compound; symmetry; case; functional; mean atomic volume [Å³/atom]; observed
MgZnSSe; R3m; -1.5% biaxial strain in the (10-10) plane; DFT-PBEsol; 22; -
monoclinic Ni10PtFe; C2/m, No. 12; uniaxial strain ∥ [010]: -1.6%; DFT-PBEsol; 11; -
BiSCl; P3m1; -; rev-vdW-DF2; 28; BiSCl (Pnma): volume = 25.79 Å³/atom (diffraction)
GaB3P2Sb2; Cmm2; -; PET-OMAD-S (machine-learned potential); 17; -
tetragonal TaYGe; P4/nmm, No. 129; -; DFT-r2SCAN; 21; -
monoclinic Cu4SiGeTe6; Cm, No. 8; -; DFT-PBEsol; 26; -
tetragonal Rh2BaGeAs; I4mm, No. 107; -; DFT-HSE06; 21; -
hexagonal InZnMo4C2; P-6m2, No. 187; -; DFT-HSE06; 14; -